First-principles data

compound; space group; method; remark; highest zone-center phonon [cm-1]; expt.
Li7VN4; P42/nmc; r2SCAN meta-GGA; without LO-TO splitting; 812; -
LaBiRu2O7; No. 74; r2SCAN meta-GGA; "has imaginary modes; without LO-TO splitting"; 641; -
Ba2CuO2Se; No. 123; r2SCAN meta-GGA; without LO-TO splitting; 423; -
CsEuAsS3; No. 14; r²SCAN+rVV10; without LO-TO splitting; 376; -
Sr3Ti2O5F4; No. 139; r2SCAN meta-GGA; "has imaginary modes; without LO-TO splitting"; 770; -
Ti3O; No. 163; r2SCAN meta-GGA; without LO-TO splitting; 495; -
YRhTeO6; No. 163; r2SCAN meta-GGA; without LO-TO splitting; 716; -
ZrW2O8; P213; r2SCAN meta-GGA; without LO-TO splitting; 1036; highest zone-centre phonon 1030 cm⁻¹ (powder, 298 K, Raman)
BaSr2GaO4F; No. 140; r2SCAN meta-GGA; without LO-TO splitting; 660; -
SeS2; No. 1; r²SCAN+rVV10; without LO-TO splitting; 461; -
Al3BN4; No. 8; r2SCAN meta-GGA; "has imaginary modes; without LO-TO splitting"; 849; -
MnFe4SiB2; I4/mcm; r2SCAN meta-GGA; without LO-TO splitting; 593; -